Calculated properties

Q: What does r²SCAN give for orthorhombic BaZnF4 [Cmc21, orthorhombic]?
A: The volume per atom is 14.8 Å³/atom.
Measurements on it find a volume of 14.79 Å³/atom (50 K, diffraction).

Task: estimate the HSE06 result for trigonal Eu3Si6O9N4 [P3, trigonal].
Answer: calculated energy band gap 2.44 eV

Q: What does r2SCAN with the coupling to phonons give for orthorhombic Mg7In5 [Cmmm, orthorhombic] (spin-orbit: if heavy)?
A: The r2SCAN electronic specific heat coefficient γ, including any spin-orbit correction is 14.28 mJ/(mol K²).

Q: What does r2SCAN+rVV10 give for Hg5TeS4 [P3m1]?
A: The crystallographic density D_x is 7.66 g/cm3, the E_hull (compound itself excluded from the hull) is 63 meV atom⁻¹, the E_coh per atom is 2.02 eV per atom and the DOS at E_F is 0.05 per eV per atom.

Q: What does r²SCAN give for orthorhombic PdGeS [Pca21, orthorhombic]?
A: The bulk modulus K is 118 GPa.

Task: estimate the r²SCAN result for rhombohedral In3Se4 [R-3m, rhombohedral].
Answer: calculated energy band gap 0.00 eV
When In3Se4 (phase not stated) is measured, the optical gap is 0.55 eV (approximate, self-doped n-type).

Task: estimate the r²SCAN result for tetragonal Zr4CuGe [I422, tetragonal].
Answer: intraband plasma energy at the r2SCAN level 3.02 eV, electrical resistivity of a square nanowire 8 nm wide at 300 K (r2SCAN) 75.0 uOhm cm, ρ_ph(77 K) from Ziman's formula with r2SCAN 17.10 uOhm cm, τ_Drude (300 K, r2SCAN) 5.4 fs, phonon-limited (1/ρ)(dρ/dT) at T = 300 K from r2SCAN 0.355 % per K and resistivity ratio of the least conductive to the most conductive direction at the r2SCAN level 2.03

Q: What does r2SCAN, for the best-conducting or the mean polarisation give for hexagonal PrPdSb [P63/mmc, hexagonal] (remark: above a zero of ε1 at 0.50 eV that is too damped to count)?
A: The lowest plasmon energy for the most conductive or the average polarisation is 13.22 eV.

Task: estimate the r²SCAN result for cubic Sc3TaOs4 [Im-3m, cubic].
Answer: net spin moment 0.00 μ_B/atom

Q: What does r²SCAN give for Y2Sc2Tl2O [I4/mmm] (remark: without scattering by electrons; metallic, and in good metals electrons carry most of the heat; the lattice part leaves out scattering by electrons, so may be too high)?
A: The lattice thermal conductivity along the a axis at 300 K from the Boltzmann transport equation with r2SCAN is 8.48 W m⁻¹ K⁻¹, the component of the lattice thermal conductivity tensor along b at 300 K (DFT-r2SCAN, BTE) is 8.48 W m⁻¹ K⁻¹, the lattice contribution to the c-axis thermal conductivity at 300 K from Boltzmann transport theory at the r2SCAN level is 2.64 W m⁻¹ K⁻¹, the mean κ_lat at 300 K with no phonon–isotope scattering (r2SCAN phonon BTE) is 6.55 W m⁻¹ K⁻¹ and the r2SCAN-BTE phonon thermal conductivity at 300 K, maximised over all directions is 8.48 W m⁻¹ K⁻¹.

Q: What does r2SCANh give for hexagonal Li2O2 [P63/mmc]?
A: The calculated energy band gap is 4.08 eV.
When it is measured, the optical gap is 3.0 eV (powder, 295 K, UV/Vis diffuse reflectance).

Task: estimate the r2SCAN+rVV10 result for orthorhombic LiTmSiO4 [Pnma, orthorhombic].
Answer: E_f -3.34 eV per atom